Compound & Space group & Case & experiment & Method & Result \\
\hline
Ag2CoAu9 & C2/m & - & - & GGA-PBEsol & net magnetic moment 0.15 μB/atom \\
YScTl2Se4 & P2/m & - & - & HSE & density 6.432 g/cm³; mean distance to the nearest neighbour 2.905 Å; lattice constant a 7.044 Å; lattice constant b 4.068 Å; lattice constant c 8.083 Å; β of the conventional cell 106.9 ° \\
tetragonal Cl$_4$KTl & I4$_1$/a & (100)-plane biaxial strain: +3% & - & HSE12 & calculated smallest direct gap 4.231 eV \\
trigonal Cd$_2$Se$_3$Zn & P3m1 & - & Cd2Se3Zn (alloy, P63mc): band gap 1.99 eV (295 K, photoluminescence) & HSE & calculated band gap 1.66 eV \\